Calculated properties

With rSCAN, we obtain for hexagonal GaN [#194] a volume of 9.7 Å³ per atom. When GaN (P63mc) is measured, the volume is 11.52 Å³/atom (diffraction).

With DFT-PBE, we obtain for SnWO5 [Pmn21] a hole mass (harmonic mean over directions) of 2.493 m_e.

With PBEsol+D3, we obtain for monoclinic GaInPAs [#8] (-2.25% biaxial strain in the (001) plane, other dimensions held) an energy relative to the unstrained cell of 12.60 meV/atom and a mean in-plane stress, positive in tension of -3.958 GPa.

Calculations on trigonal Ga2InN3 [#156] with PET-OMAD-S (machine-learned potential) yield a volume of 12.7 Å³ per atom.

With AM05, we obtain for tetragonal Cu2FCl [#123] (at 2 GPa) (remark: doubtful) a density of states within about 0.2 eV of the Fermi level of 0.039 states/eV per atom.

With SCAN, we obtain for rhombohedral AlInAsSb [#160] a volume of 28.7 Å³ per atom.

With GFN1-xTB (tight binding), we obtain for hexagonal diamond (C) an elastic constant C44 of 444.9 GPa.

With PET-MAD-S 1.6 (machine-learned potential), we obtain for rhombohedral Ga2Sc2YN5 [#166] a shear modulus (Hill average) of 95.57 GPa, a Young's modulus (Hill average) of 247.8 GPa, an elastic constant C11 of 387.0 GPa, an elastic constant C12 of 139.3 GPa, an elastic constant C13 of 92.62 GPa and an elastic constant C33 of 401.8 GPa.

With DFT (LDA), we obtain for orthorhombic VWNb2O8 [#35] (-4.5% biaxial strain in the (001) plane, other dimensions held) a net moment of 0.16 μB per atom.

Calculations on trigonal AlGaPSb [#156] with DFT-r2SCAN yield a volume of 24.5 Å³ per atom.

With PBEsol+D3, we obtain for trigonal Zn2CdTe3 [#156] (+2% uniaxial strain along [1-100]) a mean electron mass of 0.06 electron masses.

With HSE06@PBE, we obtain for Cs4SnGeBr12 [R-3m] (+3.38% shear strain between [1-100] and [0001]) a calculated band gap of 1.99 eV.

With PBE+U, we obtain for monoclinic Mn2CoBaO6 [#12] an energy of formation of -2.03 eV per atom.

With DFT-PBE, we obtain for trigonal CoRh [#164] (+0.5% uniaxial strain along [11-20]) a mean transverse strain of -0.136 %.

Calculations on rhombohedral CuFe5Se6 [#148] (on the lattice of Mn5CuSe6) with DFT-PBE yield a density of states within about 0.4 eV of the Fermi level of 1.211 states/eV per atom, a spin polarisation near the Fermi level of -39.27 % and a largest spin moment on one atom of 3.048 μB.

Calculations on hexagonal RbC8 [#191] (-3% biaxial strain in the (0001) plane) with DFT-PBE yield a lattice constant a of 4.823 Å and a mean distance to the nearest neighbour of 1.621 Å.